At the GGA-PBEsol level, Fe3Sn2 (space group R-3m) (+3% uniaxial deformation along [0001]) shows a lattice constant a of 5.223 Å, a lattice constant c of 20.02 Å, a density of 8.530 g/cm³, a mean distance to the nearest neighbour of 2.564 Å, a shortest distance from Sn to its first shell of neighbours of 2.614 Å and a longest distance from Sn to its first shell of neighbours of 3.018 Å. Measurements on unstrained Fe3Sn2 (R-3m) find a = 5.34, c = 19.8 Å.

According to r²SCAN, Ir3Pt2Al5 (space group P4/mmm) (+2% biaxial strain in the (001) plane) has a lattice constant a of 2.988 Å, a lattice constant c of 15.59 Å, a density of 13.15 g/cm³, a mean distance to the nearest neighbour of 2.616 Å, a shortest distance from Pt to its first shell of neighbours of 2.628 Å and a longest distance from Pt to its first shell of neighbours of 3.312 Å.

At the r²SCAN level, Pd2Cu2Sn (space group C2/m) (+3% isotropic strain within the (001) plane) shows a lattice constant a of 8.428 Å, a lattice constant b of 4.149 Å, a lattice constant c of 5.943 Å, a density of 10.17 g/cm³, a mean distance to the nearest neighbour of 2.603 Å and a longest distance from Pd to its first shell of neighbours of 2.899 Å.

According to GGA-PBEsol, HgN2 (space group C2/m) (at 1 GPa) has a lattice constant a of 3.324 Å, a lattice constant b of 5.424 Å, a lattice constant c of 6.982 Å, a density of 6.053 g/cm³, a mean distance to the nearest neighbour of 1.795 Å and a shortest distance from Hg to its first shell of neighbours of 3.181 Å.

According to r²SCAN, MgZnSSe (space group P2/m) (at 9 GPa) has a lattice constant a of 6.256 Å, a lattice constant b of 3.607 Å, a lattice constant c of 6.263 Å, a density of 5.005 g/cm³, a mean distance to the nearest neighbour of 2.531 Å and a shortest distance from Se to its first shell of neighbours of 2.581 Å.

At the GGA-PBEsol level, GdBi2O4Cl (space group P4/mmm) shows a lattice constant a of 3.867 Å, a lattice constant c of 8.876 Å, a density of 8.440 g/cm³, a mean distance to the nearest neighbour of 2.388 Å, a shortest distance from Bi to its first shell of neighbours of 2.229 Å and a longest distance from Bi to its first shell of neighbours of 2.229 Å. When GdBi2O4Cl (P4/mmm) is measured, a = 3.876, c = 8.922 Å (diffraction).

According to HSE, Cs2AuBi (space group Cmcm) (-1.5% biaxial strain in the (001) plane) has a lattice constant a of 11.77 Å, a lattice constant b of 7.987 Å, a lattice constant c of 7.618 Å, a density of 6.233 g/cm³, a mean distance to the nearest neighbour of 3.224 Å and a shortest distance from Bi to its first shell of neighbours of 2.745 Å.

According to HSE06+D3, lutetium sulfide (space group R-3m) (+2% isotropic strain within the (0001) plane) has a lattice constant a of 3.982 Å, a lattice constant c of 28.72 Å, a density of 5.636 g/cm³, a mean distance to the nearest neighbour of 2.644 Å, a shortest distance from Lu to its first shell of neighbours of 2.583 Å and a longest distance from Lu to its first shell of neighbours of 2.890 Å. When unstrained Lu2S3 (corundum, R-3c) is measured, the density is 6.26 g/cm³.

According to r²SCAN, ruthenium (-1.5% uniaxial deformation along [11-20]) has a lattice constant a of 2.707 Å, a lattice constant c of 4.276 Å, a density of 12.49 g/cm³, a mean distance to the nearest neighbour of 2.641 Å, a shortest distance from Ru to its first shell of neighbours of 2.641 Å and a longest distance from Ru to its first shell of neighbours of 2.707 Å. Measurements on unstrained Ru (hcp, P63/mmc) find a = 2.699, c = 4.273 Å and a density of 12.4 g/cm³ (298 K).

According to r²SCAN, dibarium trisilicate (space group P2_1) (+1.5% isotropic strain within the (001) plane) has a lattice constant a of 12.66 Å, a lattice constant b of 4.763 Å, a lattice constant c of 13.84 Å, a density of 3.884 g/cm³, a mean distance to the nearest neighbour of 1.776 Å and a shortest distance from O to its first shell of neighbours of 1.580 Å. Measurements on unstrained Ba2Si3O8 (P21/c) find a density of 3.93 g/cm³.

At the r2SCAN+D3(BJ) level, In2B3N4As (space group Imm2) (+1.5% isotropic strain within the (001) plane) shows a lattice constant a of 2.738 Å, a lattice constant b of 2.974 Å, a lattice constant c of 28.72 Å, a density of 5.581 g/cm³, a mean distance to the nearest neighbour of 1.763 Å and a shortest distance from In to its first shell of neighbours of 2.083 Å.

According to r2SCAN+D3(BJ), Zr3S2Se2Te2 (space group P-3m1) (-2% biaxial strain in the (0001) plane) has a lattice constant a of 3.732 Å, a lattice constant c of 19.06 Å, a density of 5.426 g/cm³, a mean distance to the nearest neighbour of 2.665 Å, a shortest distance from S to its first shell of neighbours of 2.535 Å and a longest distance from S to its first shell of neighbours of 2.535 Å.

At the r²SCAN level, In2Ga3As2Bi3 (space group Imm2) shows a lattice constant a of 4.404 Å, a lattice constant b of 4.415 Å, a lattice constant c of 31.39 Å, a density of 6.615 g/cm³, a mean distance to the nearest neighbour of 2.667 Å and a shortest distance from In to its first shell of neighbours of 2.671 Å.

At the r2SCAN+D3(BJ) level, Zr2SnSSe5 (space group Cm) (+0.8% isotropic strain within the (001) plane) shows a lattice constant a of 6.630 Å, a lattice constant b of 11.42 Å, a lattice constant c of 6.173 Å, a density of 5.172 g/cm³, a mean distance to the nearest neighbour of 2.638 Å and a shortest distance from S to its first shell of neighbours of 2.537 Å.

According to r²SCAN, WAu5 (space group P-62m) has a lattice constant a of 4.968 Å, a lattice constant c of 4.797 Å, a density of 18.93 g/cm³, a mean distance to the nearest neighbour of 2.808 Å, a shortest distance from Au to its first shell of neighbours of 2.747 Å and a longest distance from Au to its first shell of neighbours of 2.935 Å.

According to HSE, Pb4Sn3S6Se (space group Cm) (remark: doubtful: the cell may not be fully relaxed) has a lattice constant a of 14.07 Å, a lattice constant c of 12.63 Å, a shortest distance from Pb to its first shell of neighbours of 2.806 Å and a longest distance from Pb to its first shell of neighbours of 3.219 Å.

At the HSE level, La2TaNbO8 (space group C2) (+1.6% isotropic strain within the (100) plane) shows a lattice constant a of 7.345 Å, a lattice constant b of 11.66 Å, a lattice constant c of 5.245 Å, a density of 6.707 g/cm³, a mean distance to the nearest neighbour of 1.968 Å and a shortest distance from O to its first shell of neighbours of 1.838 Å.

At the r2SCAN+D3(BJ) level, C10H24Cu2N4O8 (space group P-1) (P = 2 GPa) (remark: not the ground state) shows a lattice constant a of 5.910 Å, a density of 2.070 g/cm³, a mean distance to the nearest neighbour of 1.179 Å, a shortest distance from H to its first shell of neighbours of 1.084 Å, a longest distance from H to its first shell of neighbours of 1.097 Å and a change in volume of -8.301 %.

According to HSE, KAlSe2 (space group I4/mcm) (-1.2% isotropic strain within the (001) plane) has a lattice constant a of 8.023 Å, a lattice constant c of 6.451 Å, a density of 3.584 g/cm³, a mean distance to the nearest neighbour of 2.616 Å, a shortest distance from K to its first shell of neighbours of 3.225 Å and a longest distance from K to its first shell of neighbours of 3.425 Å.

According to r²SCAN, TiNbMoAl2 (space group P-1) has a lattice constant a of 5.293 Å, a lattice constant b of 5.299 Å, a lattice constant c of 6.906 Å, a density of 5.987 g/cm³, a mean distance to the nearest neighbour of 2.657 Å and a shortest distance from Al to its first shell of neighbours of 2.617 Å.

According to r²SCAN, antiperovskite Ba3SnO (space group Pm-3m) has a lattice constant a of 5.467 Å, a density of 5.557 g/cm³, a mean distance to the nearest neighbour of 2.960 Å, a shortest distance from Sn to its first shell of neighbours of 3.865 Å and a longest distance from Sn to its first shell of neighbours of 3.865 Å. In the lab, it shows a = 5.444 Å (single crystal, 295 K, single-crystal XRD).

According to r²SCAN, MgPbSnS3 (space group P3m1) has a lattice constant a of 3.991 Å, a lattice constant c of 9.992 Å, a density of 5.377 g/cm³ and a mean distance to the nearest neighbour of 2.792 Å.

According to r²SCAN, Ca3SiO (space group Imma) (-1.5% isotropic strain within the (010) plane) has a lattice constant a of 6.551 Å, a lattice constant b of 9.470 Å, a lattice constant c of 6.576 Å, a density of 2.676 g/cm³, a mean distance to the nearest neighbour of 2.487 Å and a shortest distance from Si to its first shell of neighbours of 3.076 Å. When Ca3SiO (Imma) is measured, a = 6.668, b = 9.43, c = 6.668 Å (single crystal, 295 K, single-crystal XRD, on the paper's own axes).

According to r²SCAN, BaAl2ZrO6 (space group P2_1/c) (-2.4% isotropic strain within the (001) plane) has a lattice constant a of 5.386 Å, a lattice constant b of 5.074 Å, a lattice constant c of 10.70 Å, a density of 4.719 g/cm³, a mean distance to the nearest neighbour of 1.862 Å and a shortest distance from Zr to its first shell of neighbours of 2.003 Å.